DFT results

half-Heusler HoNiSb by optB86b-vdW => average volume per atom 20.7 Å^3/atom; vs experiment: volume = 20.74 Å³/atom (diffraction)
rhombohedral cadmium chloride (CdCl$_2$) (No. 166) by PET-OMATPES (a learned potential that was trained on r2SCAN), at its own relaxed structure and not DFT's => average volume per atom 26.1 Å^3/atom; vs experiment: volume = 24.94 Å³/atom (diffraction)
orthorhombic praseodymium scandate by rVV10 => average volume per atom 13.5 Å^3/atom; vs experiment: volume = 13.01 Å³/atom (298 K, diffraction)
Cs2AgSbCl6 double perovskite (Fm-3m) by revPBE => average volume per atom 34.1 Å^3/atom; vs experiment: volume = 30.32 Å³/atom (213 K, diffraction)